Simulation summary

Task: estimate the DFT-r2SCAN result for Sᵢ (q = 0) in rhombohedral manganese sulfide (MnS) [#166] (cell size N_atoms = 28).
Answer: net spin magnetisation per cell 0.000 Bohr magnetons and highest spin magnetic moment among all atomic sites 4.225 Bohr magnetons

Task: estimate the PBE+D3(BJ) result for a free-standing 2D crystal of hexagonal MoSTe [#186] (5 layers thick).
Answer: average nearest-neighbor distance ⟨d_NN⟩ 2.516 angstrom, vertical height h between the lowest and highest atoms 29.04 angstrom and mean interlayer distance 6.413 angstrom

When ScAuSn (F-43m) is measured, a = 6.419 Å (X-ray diffraction).
Task: estimate the DFT-r2SCAN result for half-Heusler ScAuSn [#216].
Answer: lattice parameter along the a axis 6.464 angstrom, mass density 8.868 g/cm^3, average nearest-neighbor distance ⟨d_NN⟩ 2.799 angstrom and minimum distance between any two atoms 2.799 angstrom

Q: What does DFT-r2SCAN give for the (0001) surface plane of CrSi2-type HfSn₂ (12.6 Å thick)?
A: The density of states within about 0.2 eV of the Fermi energy is 0.494 states/eV per atom.

Task: estimate the DFT (LDA) result for the (100) surface plane of tetragonal CaBe₂Ge₂ [#129] (5.9 Å thick).
Answer: average nearest-neighbor distance ⟨d_NN⟩ 2.432 angstrom, slab thickness d between the centres of the outermost atoms 4.334 angstrom and minimum distance between any two atoms 2.255 angstrom

Q: What does DFT-PBEsol give for Ta_Mo (q = 0) in hexagonal TaMoS₄ [#187] (24-atom simulation cell, with respect to the elemental phases) (remark: doubtful: it includes the strain energy of another functional's geometry)?
A: The defect formation energy is -0.53 eV.

Q: What does DFT-r2SCAN give for Cl substituting for C (site 1 of 2) in W2C [P-31m] (1 in 9)?
A: The density of states within about 0.4 eV of the Fermi energy is 0.518 states/eV per atom.

Task: estimate the DFT-PBE result for a neutral O vacancy in H4FeO2Cl2 [C2/m] (36-atom cell).
Answer: average outward displacement of the defect's nearest neighbors -0.756 angstrom and maximum host-atom displacement 0.828 angstrom

Q: What does PBE+D3(BJ) give for a free-standing 2D crystal of rhombohedral ZnGeBr₆ [#146] (5 layers thick) (remark: doubtful)?
A: The electron affinity χ is 5.62 eV.

In the lab, bulk LiGaO2 (Pna21) shows a band gap of 5.2 eV.
Task: estimate the DFT-PBEsol result for the (11-20) surface plane of alpha-lithium gallate [#166] (5.8 Å thick).
Answer: calculated lowest direct band-gap energy E_dir 2.571 eV

Q: What does DFT-PBEsol give for Nb2WMo2 [R-3m]?
A: The lattice parameter along the a axis is 4.504 angstrom, the lattice parameter c is 13.79 angstrom, the mass density is 11.54 g/cm^3, the average nearest-neighbor distance ⟨d_NN⟩ is 2.733 angstrom and the minimum distance between any two atoms is 2.721 angstrom.

In the lab, MoC (phase not stated) shows a work function of 3.8 eV.
Q: What does DFT-r2SCAN give for the (11-20) surface of gamma-MoC [P-6m2] (7.2 Å film)?
A: The vacuum work function is 4.26 eV.

Q: What does HSE06@PBE give for In substituting for Sb (site 3 of 3) in BiSbTe2 [P3m1] (1 in 9) (remark: doubtful: the step to a band edge, which was taken from another method's bands, may not hold here)?
A: The calculated largest energy gap near the Fermi level is 0.352 eV and the calculated highest occupied to lowest unoccupied eigenvalue gap is 0.352 eV.

Task: estimate the SevenNet-0 (machine-learned potential) result for Zn3HgS2Te2 [P3m1].
Answer: V/N 26.7 Å³ per atom

Q: What does DFT-PBEsol give for the (100) surface plane of orthorhombic TaVNbWO₈ [#44] (10.0 Å thick)?
A: The γ_surf is 1.24 J m-2.

Task: estimate the PW91 result for v_Se (q = 0) in trigonal Cd₃S₂Se [#157] (36-atom simulation cell, with respect to the elemental phases) (remark: doubtful: it includes the strain energy of another functional's geometry).
Answer: defect formation energy 2.12 eV

Measurements on GaN (F-43m) find a band gap of 3.3 eV (zincblende, 0 K, direct).
Task: estimate the PBE0 result for zinc-blende gallium nitride [#216].
Answer: calculated energy band gap 3.32 eV

Q: What does DFT (LDA) give for In_Nb in trigonal NbWS₂Se₂ [#156] (1 of 4 replaced) (remark: doubtful: it includes the strain energy of another functional's geometry)?
A: The substitution energy E_sub is 3.96 eV.

Task: estimate the DFT-PBE result for the (100) surface of TiVO4 [Cmmm] (9.8 Å film).
Answer: γ_surf 0.55 J m-2

Q: What does PBE+D3(BJ) give for v_Ta (q = 0) in trigonal TaNbS₃Se [#156] (24-atom simulation cell, with respect to the elemental phases)?
A: The defect formation energy is 4.24 eV.

When Ga2PAs (alloy, F-43m) is measured, the band gap is 2.0 eV (300 K).
Q: What does PBEsol+SOC give for rhombohedral Ga₂PAs [#160]?
A: The calculated largest energy gap near the Fermi level is 0.909 eV and the calculated highest occupied to lowest unoccupied eigenvalue gap is 0.909 eV.

Task: estimate the DFT-PBE result for monoclinic Cd₃HgS₂Se₂ [#8].
Answer: hole eff. mass (directional harmonic avg.) 0.165 m₀, polycrystalline shear modulus in the Voigt-Reuss-Hill approximation 15.31 GPa, VRH Young's modulus 41.52 GPa, VRH Poisson's ratio 0.356 and polycrystalline longitudinal elastic wave velocity v_l 3.497 km s⁻¹

Task: estimate the r2SCAN+rVV10 result for a sheet of HfTe2.
Answer: ionization energy 4.86 eV

Q: What does TPSS give for v_Zr (q = 0) in tetragonal HZO (HfZrO₄) [#115] (cell size N_atoms = 24)?
A: The net spin magnetisation per cell is 4 Bohr magnetons and the highest spin magnetic moment among all atomic sites is 0.626 Bohr magnetons.

Task: estimate the DFT-PBEsol result for a neutral Ge vacancy (site 3 of 3) in GeSi3 [Pm] (24-atom cell, Ge-rich) (remark: doubtful: the cells may differ in a second way, such as a distortion that only some of them made, so their differences needn't come from the stated change).
Answer: defect formation energy 2.99 eV

Q: What does DFT-r2SCAN give for the (101) surface of Th2Al [I4/mcm] (13.5 Å film)?
A: The γ_surf is 1.30 J m-2.

Q: What does HSE06@PBE give for the (001) surface of HfOS [P213] (11.3 Å film)?
A: The electron affinity χ is 2.43 eV.

Task: estimate the HSE06@PBE result for a film, in (11-20) orientation, of MgZnSe₂ (thickness ~8 Å, O replacing the outermost Se atoms).
Answer: ionization energy 6.37 eV

Q: What does DFT-PBE give for trigonal Ru₂RhAl₃ [#164]?
A: The mass density is 7.911 g/cm^3, the average nearest-neighbor distance ⟨d_NN⟩ is 2.595 angstrom, the lattice parameter along the a axis is 4.244 angstrom, the lattice parameter c is 5.195 angstrom, the mean nearest-neighbour (NN) distance of ruthenium for a coordination number of 8 is 2.597 angstrom and the mean nearest-neighbour (NN) distance of rhodium for a coordination number of 8 is 2.601 angstrom.

Q: What does DFT-PBEsol give for the (11-20) surface of AgCuAl2 [P-6m2] (4.3 Å film)?
A: The average nearest-neighbor distance ⟨d_NN⟩ is 2.492 angstrom, the slab thickness d between the centres of the outermost atoms is 2.850 angstrom and the minimum distance between any two atoms is 2.374 angstrom.

Q: What does DFT-PBE give for monoclinic Ba₃Cd₂Sb₄ [#12]?
A: The enthalpy of formation is -0.77 eV atom⁻¹.

Task: estimate the DFT (LDA) result for the (100) surface plane of monoclinic TiWGe₂Si₂ [#5] (8.3 Å thick).
Answer: vacuum work function 4.66 eV